Computed values

formula; space group; method; heat of formation [eV per atom]; experimental value
PtHg2; P4/mmm; PBEsol; -0.11; formation enthalpy -44.4 kJ/mol (quoted)
Al₅SiAs₄; #160; r²SCAN; -0.40; -
LaAlWO₆; #149; HSE06; -2.90; -
beta-Ta; #136; r²SCAN; -0.01; -
NaBi₄Mg₂O₄F₉; #36; HSE06; -2.46; -
CaRu₂O₆; #162; r²SCAN; -1.66; -
CsCo₂As₂; #139; r²SCAN; -0.38; -
CsAuI2; P63/mmc; HSE06+D3; -0.77; -
ZrRuZnSn; #216; r2SCAN+rVV10; -0.35; -
PbSi₂Se₂; #164; r2SCAN+rVV10; -0.26; -
NaSrLaZn₃O₆; #19; r²SCAN; -2.26; -
LiSc₂Zn₄Al; #123; PBEsol; -0.33; -
La₁₅Al₁₅HfSnO₄₈; #146; r²SCAN; -3.54; -
Ba₄PdSb₂; #122; r2SCAN+rVV10; -1.06; -
LiDy2Rh; Fm-3m; PBEsol; -0.46; -
Ba₃CeRuO₆; #167; r²SCAN; -2.73; -
HgZnSi₂As₃P; #7; r2SCANh; -0.20; -
Cs₆PtBi₂; #166; r²SCAN; -0.38; -
Cs₄Au₃Cl; #139; r²SCAN; -0.78; -
GePO₃N; #1; r²SCAN; -1.54; -
CaIr₄Sn₂Sb₁₀; #1; r²SCAN; -0.46; -
SnGeTe2; Pmc21; r²SCAN; -0.12; -
Zr₃NbNi₂N; #227; r²SCAN; -0.82; -
BiTiTaO₆; #33; HSEsol; -2.64; -